Computed values

Calculations on Zn2Sn2BiAsSb2 (space group P1, triclinic) (+2.4% uniaxial strain along [001], other dimensions held) with PBEsol yield an electronic DOS in a window of about ±0.2 eV centered on the Fermi energy of 0.053 states/eV per atom, an E_strained − E_unstrained of 4.208 meV atom⁻¹ and a uniaxial tensile stress (negative in compression) of 1.888 GPa. Calculations on Y2Ga2Ge2N (space group I4/mmm, tetragonal) with TPSS (remark: doubtful: it includes the strain energy of another functional's geometry) yield a formation enthalpy of -0.6 eV atom⁻¹. With MACE-MPA-0 (machine-learned potential), we obtain for Mg2ZrGeO6 (space group R3, rhombohedral) an elastic constant C44 of 90.30 GPa, a Poisson's ratio (Voigt–Reuss–Hill average) of 0.273, a longitudinal sound speed in the polycrystalline material of 7.873 km s⁻¹, a transverse acoustic velocity vT in polycrystalline form of 4.401 km s⁻¹ and an elastic-constant Debye temperature TD of 656.6 K. Calculations on Ca2ZnWO6 (space group R3) with r²SCAN yield a formation enthalpy of -2.7 eV atom⁻¹. With PBEsol, we obtain for SiO2 (space group P2_1/c, monoclinic) (-2% biaxial strain in the (001) plane) (remark: doubtful) a unit-cell edge length c of 17.61 Å and an out-of-plane strain ε⊥ for the (001) orientation of 0.663 %. Calculations on Cd2CoSn (space group P6_3/mmc, hexagonal) with PBEsol yield a formation enthalpy of 0.0 eV atom⁻¹. With r²SCAN+D3(BJ), we obtain for ordered In0.6Al0.4As0.8Sb0.2 (space group R3m, rhombohedral) a direction-averaged hole mass mh (harmonic mean) of 0.132 m0. With AM05, we obtain for Cs3CrO8 (space group I-42m) (remark: doubtful) a direction-averaged hole mass mh (harmonic mean) of 8.094 m0. Calculations on InAg2Sb (space group P21/m) with r²SCAN yield an Ag-site bond length averaged over the 8 nearest neighbours of 2.947 Å. Calculations on NpCu4Al8 (space group I4/mmm) (+4.5% biaxial strain in the (001) plane, other dimensions held) with PBEsol (remark: doubtful: the result may have an error that comes from the set-up or the analysis) yield a maximum local spin moment of 3.748 Bohr magnetons. Calculations on MgMoN2 (space group P63/mmc) (-1.5% biaxial strain in the (0001) plane) with LDA yield a direction-averaged hole mass mh (harmonic mean) of 0.442 m0. Calculations on C8H8BrNO2 (space group P2_1, monoclinic) (at 4 GPa) with rev-vdW-DF2 yield a calculated minimum direct band gap of 2.417 eV. Calculations on CaNiSi2 (space group Cmmm) with r²SCAN yield an incompressibility of 102 GPa. With PBEsol, we obtain for YSc6InN8 (space group C2/m, monoclinic) (+3% biaxial strain in the (001) plane, other dimensions held) a conduction-band effective mass of 0.27 m0. With evGW0@r²SCAN, we obtain for MgCu2SiSSe3 (space group Cm, monoclinic) (Cm order with 50% unlike pairs) a calculated band gap of 1.7 eV. Calculations on MoAu4 (space group C2/m, monoclinic) (+2% biaxial strain in the (010) plane) with r²SCAN+SOC yield a calculated band gap of 0.0 eV. When InS (Pnnm) is measured, the volume is 23.29 Å³/atom (diffraction). With r²SCAN, we obtain for InS (space group Pnnm, orthorhombic) an atomic volume of 25 Å3/atom. Calculations on MgZn5S6 (space group C222, orthorhombic) (on the lattice of MgCd5S6) with HSE06 yield a calculated band gap of 2.6 eV. Calculations on Y4GeBiSe2 (space group Imma, orthorhombic) (-3% biaxial strain in the (001) plane, other dimensions held) with PBEsol yield a calculated band gap of 0.0 eV. With MACE-MPA-0 (machine-learned potential), we obtain for ordered AgIn0.5Ga0.5S2 (space group I-42m, tetragonal) a Voigt–Reuss–Hill shear modulus of 18.26 GPa, a Hill Young's modulus EH of 49.31 GPa, an elastic constant C11 of 66.46 GPa, an elastic constant C12 of 48.99 GPa, an elastic constant C13 of 47.04 GPa and an elastic constant C33 of 76.20 GPa. Calculations on SbAs5S3Se6 (space group Cm, monoclinic) (-1.5% uniaxial strain along [100]) with rev-vdW-DF2 yield an E_strained − E_unstrained of 1.505 meV atom⁻¹ and a uniaxial tensile stress (negative in compression) of -1.366 GPa. Calculations on C9H6FNO3S (space group P-1, triclinic) with rVV10 yield a direction-averaged hole mass mh (harmonic mean) of 3.370 m0. With rVV10, we obtain for PbAs2S4 (space group R-3m, rhombohedral) a conduction-band effective mass of 0.22 m0. With SevenNet-0 (machine-learned potential), we obtain for ZnAl5 (space group Cmmm, orthorhombic) a Voigt–Reuss–Hill shear modulus of 15.73 GPa, a Hill Young's modulus EH of 43.91 GPa, a Poisson's ratio (Voigt–Reuss–Hill average) of 0.396, a longitudinal sound speed in the polycrystalline material of 5.185 km s⁻¹, a transverse acoustic velocity vT in polycrystalline form of 2.152 km s⁻¹ and an elastic-constant Debye temperature TD of 285.8 K. Calculations on HfSn3O8 (space group C2/m) with PBEsol yield a calculated band gap of 1.9 eV. With BLYP, we obtain for TiFeGa (space group I4mm, tetragonal) a total magnetic moment per atom of 0.3 μB/atom. With r²SCAN+D3(BJ), we obtain for C10H4Br2N4S4 (space group P21/c) a minimum distance from H to its nearest neighbors of 1.079 Å and a longest H bond length in the first coordination shell of 1.081 Å. With SG4, we obtain for ordered Ba0.25Sr0.75TiO3 (space group Amm2, orthorhombic) (on the lattice of BaSr3Zr4O12) a conduction-band effective mass of 0.73 m0. With vdW-DF2, we obtain for Sc3TiP2 (space group P6_3/mmc, hexagonal) (at 6 GPa) an electronic DOS in a window of about ±0.4 eV centered on the Fermi energy of 0.892 states/eV per atom. Experimentally, C4H5BrN2O (P-1) at ambient pressure has a volume of 11.53 Å³/atom (293 K, diffraction). Calculations on C4H5BrN2O (space group P-1, triclinic) (at 2 GPa) with HSE06+D3(BJ) yield an atomic volume of 10 Å3/atom. Calculations on ScInTeS5 (space group P1, triclinic) with DSH yield a calculated band gap of 2.8 eV. With MACE-MPA-0 (machine-learned potential), we obtain for MnAu2Ga (space group Fm-3m, cubic) (on the lattice of MnRh2Ga) an elastic constant C11 of 265.3 GPa, an elastic constant C12 of 276.6 GPa and an elastic constant C44 of 105.7 GPa.